crystal & space group & case & theory & remark & result & experimental value \\
\hline
As$_{4}$Ga$_{5}$Sb & I$\bar{4}$m2 & - & GFN1-xTB (tight binding) & - & volume per atom 25.0 Å^3/atom & - \\
Hf-Pd-Zn compound Hf$_{3}$Pd$_{2}$Zn & P4mm & - & r2SCAN+D3(BJ) & - & volume per atom 17.7 Å^3/atom & - \\
RuSeTe & Pmn2$_{1}$ & - & PET-OMat-S (machine-learned potential) & - & min. optical phonon freq. at Γ (imag. as negative) 110.2 1/cm; average κ$_{L}$ at 300 K 18.11 W/mK; Tr(κ$_{L}$)/3 at 300 K with zero isotopic mass variance 20.30 W/mK & - \\
NiPtAg2O4 & P2/m & -1.5% uniaxial strain along [010] & BEEF-vdW & - & min. optical phonon freq. at Γ (imag. as negative) 19.88 1/cm & - \\
InBiO2 & P63/mmc & -3.6% biaxial strain in the (11-20) plane, other dimensions held & LDA (VWN) & - & DOS within ~0.2 eV of E$_{F}$ 0.142 states/eV per atom & - \\
Ir-Cu-Al compound Ir$_{2}$CuAl & P4mm & - & RPA@r2SCAN & - & formation enthalpy -0.21 eV/atom & - \\
palladium diselenide & P2$_{1}$/c & -1% biaxial strain in the (001) plane & optB88-vdW & doubtful: so small a gap may close between the k-points & calculated E$_{gap}$ 0.04 eV & unstrained PdSe2 (Pbca): band gap = 0.4 eV (thermal gap) \\
BiGaS$_{6}$Sb$_{2}$ & R3m & - & optB88-vdW & - & directional harmonic mean hole mass ⟨1/m$_{h}$*⟩⁻¹ 1.112 m₀ & - \\
OPTiY & P4/nmm & - & DFT (LDA) & doubtful: it includes the strain energy of another functional's geometry & formation enthalpy -2.31 eV/atom & - \\
Mg-Hf-Pt-Zn compound MgHfPtZn & F$\bar{4}$3m & - & DFT (r2SCAN) & - & volume per atom 16.9 Å^3/atom & - \\
Ga3Al2P2Bi3 & R3m & - & DFT-PBEsol & - & DOS within ~0.2 eV of E$_{F}$ 0.114 states/eV per atom; shear modulus (VRH average) 24.96 GPa; Young's modulus (Voigt–Reuss–Hill average) 64.71 GPa; elastic modulus C$_{11}$ 87.78 GPa; elastic modulus C$_{12}$ 39.40 GPa; elastic modulus C$_{13}$ 29.78 GPa & - \\
CaReF6 & R-3 & +2% biaxial strain in the (11-20) plane & DFT-PBEsol & - & net magnetization 0.38 μ_B/atom & - \\
Mn-V-Co-Ga compound MnVCo$_{6}$Ga$_{4}$ & C2/m & - & GAM & doubtful & net magnetization 0.57 μ_B/atom & - \\
Na$_{2}$HfBr$_{6}$ (sodium hafnium bromide) & C2/m & - & DFT-PBEsol & - & volume per atom 30.3 Å^3/atom & - \\
B$_{2}$CdGeO$_{6}$ & R$\bar{3}$ & - & DFT (r2SCAN) & - & m$_{e}$* 0.48 m₀ & - \\
Co-Cu-Al compound CoCuAl$_{2}$ & P4/mmm & on the lattice of TiCuAl2 & DFT (r2SCAN) & - & net magnetization 0.29 μ_B/atom & - \\
Ag$_{4}$SrPbO$_{4}$ (silver strontium lead oxide) & C2 & - & DFT (r2SCAN) & - & volume per atom 18.0 Å^3/atom & - \\
AgCuGa2SeSTe2 & P1, no. 1 & - & SevenNet-l3i5 (machine-learned potential) & - & formation enthalpy -0.37 eV/atom & - \\
Ca$_{6}$FNPbSn & F$\bar{4}$3m & - & DFT (r2SCAN) & - & volume per atom 23.6 Å^3/atom & - \\
beta-NOTa & P2$_{1}$/c & +2% biaxial strain in the (001) plane & r2SCAN+D3(BJ)-ATM & - & average ε$_{∞}$ 7.890; long-wavelength refractive index n$_{∞}$ averaged over polarisation directions 2.809 & - \\
Ti2WCu & P4/mmm & - & PET-OMat-S (machine-learned potential) & without LO-TO splitting & highest-frequency Γ mode without LO–TO splitting 290 1/cm & - \\
As$_{2}$S$_{3}$SeSr & P1 & - & MS-PBEl & doubtful & directional harmonic mean hole mass ⟨1/m$_{h}$*⟩⁻¹ 1.821 m₀ & - \\
In$_{2}$GaAl$_{2}$N$_{5}$ (indium gallium aluminum nitride) & Imm2 & - & DFT (r2SCAN) & - & min. optical phonon freq. at Γ (imag. as negative) 92.47 1/cm; average κ$_{L}$ at 300 K 81.87 W/mK; Tr(κ$_{L}$)/3 at 300 K with zero isotopic mass variance 83.83 W/mK & - \\
HfZr2Ti3Al6 & C2/m & - & DFT-PBEsol & - & B$_{0}$ 116 GPa & - \\
PbCd4Se5 & I-4 & - & PET-OMAD-S (machine-learned potential) & - & formation enthalpy -0.50 eV/atom & - \\
Zr-V-Fe compound Zr$_{2}$VFe$_{3}$ & R$\bar{3}$m & at 4 GPa & DFT (r2SCAN) & doubtful & volume per atom 14.9 Å^3/atom & - \\
KS$_{8}$ (potassium sulfide) & I4/mmm & - & DFT (LDA) & - & min. optical phonon freq. at Γ (imag. as negative) -140.2 1/cm & - \\
AgCuGeTe$_{4}$Zn & I$\bar{4}$ & - & r2SCAN+rVV10 & - & calculated E$_{gap}$ 0.00 eV & - \\
Ti$_{4}$ZnInO$_{2}$ (titanium zinc indium oxide) & P$\bar{6}$m2 & - & HISS & - & calculated E$_{gap}$ 0.00 eV & - \\
YAlWO6 & P312 & - & AK13 & - & directional harmonic mean hole mass ⟨1/m$_{h}$*⟩⁻¹ 2.243 m₀ & - \\
trimagnesium diantimonide & P$\bar{3}$m1 & +1.5% uniaxial strain along [0001] & PBEsol+D3 & - & volume per atom 25.3 Å^3/atom & unstrained Mg3Sb2 (P-3m1): volume = 26.18 Å³/atom (diffraction) \\
Pb2TiNbO6 & P4/mmm & - & PET-OMat-S (machine-learned potential) & - & shear modulus (VRH average) 74.85 GPa; Young's modulus (Voigt–Reuss–Hill average) 196.2 GPa; elastic modulus C$_{11}$ 301.2 GPa; elastic modulus C$_{12}$ 109.6 GPa; elastic modulus C$_{13}$ 110.2 GPa; elastic modulus C$_{33}$ 292.3 GPa & - \\